Calculated properties

Within DFT-r2SCAN, P substituting for O (site 1 of 3) in LaMoO4F [C2/m] (1 in 16) is found to have a calculated largest gap near E_F of 1.139 eV and a calculated energy of the lowest unoccupied state relative to the highest occupied state of 0.906 eV.

Within MACE-MPA-0 (machine-learned potential), CaPdIn2 [Cmcm] is found to have a bulk modulus B_0 of 52 GPa.

The (110) surface of Cs2Zn2STe2 [C2/m] (8.2 Å film) was studied in DFT-HSE06, where its electron affinity χ equals 1.33 eV.

In the lab, Pt3Cr (Pm-3m) shows an ordered moment of 2.88 μB (for Cr, polarized neutron diffraction). Within HSE12s, L12 Pt3Cr [Pm-3m] is found to have a density of states N(E) averaged over approximately E_F ± 0.4 eV of 0.939 states/eV per atom, a spin polarisation of the electronic states near the Fermi level of 38.40 % and a highest spin moment of any atom of 3.712 Bohr magnetons.

Cadmium on the indium site in In3Au3Sb [R-3] (1 in 12) was studied in DFT-HSE06 (remark: doubtful: it includes the strain energy of another functional's geometry), where its substitution energy E_sub equals 0.03 eV.

A neutral C vacancy (site 3 of 3) in Hf5TiC6 [P-3m1] (36-atom cell) was studied in DFT-r2SCAN, where its avg. 1NN radial relaxation around the defect (+ outward, − inward) equals 0.100 Å and its largest displacement of a host atom equals 0.101 Å.

The (10-10) surface of BaRh2Zn [R-3m] (7.7 Å film) was studied in HISS+SOC, where its calculated energy gap equals 0.00 eV.

Within EV93, a MoVN2(11-20) slab [P-6m2] (4.2 Å film) is found to have a density of states N(E) averaged over approximately E_F ± 0.2 eV of 0.778 states/eV per atom.

a Cu4Ni4Pt(100) slab [I4/mmm] (11.4 Å film) was studied in DFT-HSE06 (remark: doubtful: a missing or small moment may come from starting with too little spin, or none), where its density of states N(E) averaged over approximately E_F ± 0.2 eV equals 0.487 states/eV per atom.

The (100) surface of epsilon-HFeO2 [Pmn21] (8.3 Å film) was studied in DFT-r2SCAN, where its E_vac − E_VBM equals 5.87 eV.

Within DFT-HSE06, the (100) surface of GeSc2Te4 [I-4m2] (11.6 Å film) is found to have an E_vac − E_VBM of 5.09 eV.

a GaAuZr(110) slab [Pnma] (5.2 Å film) was studied in DFT-HSE06, where its vacuum work function equals 4.32 eV.

NiPt3Ge2 [Pmc21] was studied in SOGGA (remark: doubtful: it relaxed to a cell whose proportions differ from the given one's by over 8%), where its average volume per atom equals 14.4 Å³/atom.

Selenium on the antimony site in Ga3NPSb [C2] (1 in 5) was studied in PET-OMat-S (machine-learned potential), where its substitution energy E_sub equals -1.12 eV.

Within DFT-PBEsol, a neutral silver vacancy in AgY3Mg2 [P4/mmm] (24-atom cell) is found to have a density of states N(E) averaged over approximately E_F ± 0.4 eV of 1.049 states/eV per atom.

Within DFT-PBEsol, TiTa2Sr3O9 [P-3m1] is found to have a bulk modulus B_0 of 188 GPa.

Within DFT-HSE06, a Cu2Ti(10-10) slab [P6/mmm] (10.9 Å film) is found to have a density of states N(E) averaged over approximately E_F ± 0.2 eV of 0.588 states/eV per atom.

Within DFT-r2SCAN, fluorine on the oxygen site in Pb2OClI [C2/m] (1 in 6) (remark: doubtful) is found to have a substitution energy E_sub of -0.15 eV.

Y4N3 [Pm-3m] was studied in HISS, where its density of states N(E) averaged over approximately E_F ± 0.4 eV equals 0.297 states/eV per atom.

Within DFT-HSE06, a Sn2Ge3Se2Te3(11-20) slab [R3m] (4.2 Å film) is found to have a calculated energy gap of 1.41 eV.

a TiSi2-type TiGe2(010) slab (6.4 Å film) was studied in DFT-r2SCAN, where its surface formation energy equals 1.25 J/m^2.

a HfGeS(100) slab [P4/nmm] (5.4 Å film) was studied in DFT-HSE06, where its density of states N(E) averaged over approximately E_F ± 0.2 eV equals 0.464 states/eV per atom.

Ba4La4SbAs3 [Amm2] was studied in DFT-r2SCAN, where its polycrystalline transverse sound velocity equals 1.740 km s⁻¹ and its Debye temperature from elastic wave velocities equals 177.0 K.

Within DFT-PBEsol, an Al3Ni3PtCo(110) slab [P4mm] (4.0 Å film) is found to have a vacuum work function of 4.88 eV.